SnRh₆GdB₂ (space group No. 123) | DFT-r2SCAN | cell volume per atom: 14.3 Å3/atom
CrFeO₃ (space group No. 36) | r2SCAN+U | total magnetic moment per atom: 0.00 μ_B/atom
FeS₁₆ (space group No. 81) | DFT-PBE | largest atomic magnetic moment: 1.53 μB | magnetic polarization J: 0.00 T | energy of the lowest non-ferromagnetic order relative to the ferromagnetic state: -2 meV per magnetic atom
TiMg₄Si₃O₁₂ (space group No. 1) | DD-r2SCANH | calculated bandgap energy: 7.86 eV
MoV₂O₈ (space group No. 1), no spin | r2SCAN+rVV10 | E_form: -2.30 eV/atom
YH₃ (space group No. 173) | DFT-r2SCAN | E_form: -0.71 eV/atom; vs experiment: YH3 (hexagonal, P-3c1): formation enthalpy = -265.7 kJ/mol (298 K)
Cs₃SbSe₃ (space group No. 198) | HSEsol | calculated bandgap energy: 3.08 eV
ZnK₂F₄ (space group No. 139) | DFT-HSE06 | E_form: -2.74 eV/atom
SrBaPI (space group No. 11) | DFT-r2SCAN | ε_elec from r2SCAN: 5.17
HfNaCsF₆ (space group No. 146) | DFT-HSE06 | calculated lowest direct bandgap: 8.87 eV | crystal density: 4.04 g/cm³ | signed distance to the hull of all other phases (positive above): 42 meV/atom
brannerite-type V₂MnO₆ (space group No. 12) | r2SCAN+U (remark: the magnetic order is undecided) | total magnetic moment per atom: 0.56 μ_B/atom
Au₂RbCs (space group No. 15) | PBE0 | PBE0 band gap: 2.24 eV
WCs₂Se₄ (space group No. 62) | r2SCAN+rVV10 | G: 9 GPa | Young modulus: 22 GPa
Ir₄Mg₄Tm (space group No. 87) | DFT-r2SCAN (remark: 4f moments left out) | total magnetic moment per atom: 0.00 μ_B/atom
YNaF₄ (space group No. 143) | r2SCAN0 | calculated lowest direct bandgap: 11.34 eV | crystal density: 4.39 g/cm³ | signed distance to the hull of all other phases (positive above): -35 meV/atom; vs experiment: YNaF4 (β, fluorite structure, Fm-3m): density = 3.87 g/cm³ (298 K)
InKI₄ (space group No. 141) | DFT-r2SCAN | cell volume per atom: 52.8 Å3/atom
TlFeO(OH)3 (space group P1) | r2SCAN+U+rVV10 | crystal density: 5.38 g/cm³ | signed distance to the hull of all other phases (positive above): 98 meV/atom
BiAuCs₂ (space group No. 63) | DFT-r2SCAN | cell volume per atom: 44.6 Å3/atom
CeSF (space group No. 129) | DFT-PBE | cell volume per atom: 18.5 Å3/atom; vs experiment: volume = 18.45 Å³/atom (diffraction)
Al₃Zn₂CuCe₃ (space group No. 189) | DFT-PBE | cell volume per atom: 20.9 Å3/atom
Co₂MnTiAs₂ (space group No. 31) | DFT-r2SCAN (remark: the magnetic order is undecided) | largest atomic magnetic moment: 3.70 μB | magnetic polarization J: 0.00 T | modulus of the electron spin polarization P(E_F): 0.0 % | energy of the lowest non-ferromagnetic order relative to the ferromagnetic state: -1 meV per magnetic atom
TcAgCl₆ (space group No. 7) | r2SCAN+rVV10 | calculated bandgap energy: 0.48 eV
Mn₄O₇ (space group No. 2), double counting: following, kelvin: 600 | PBEsol+DMFT at 600 K, paramagnetic | E_g (DMFT, paramagnetic): 0.9 eV | largest long-lived local moment along one axis in paramagnetic DMFT: 3.9 μB | largest instantaneous local magnetic moment along one axis from DMFT: 3.95 μB
AgCs₃Se (space group No. 62) | DFT-r2SCAN | calculated bandgap energy: 1.51 eV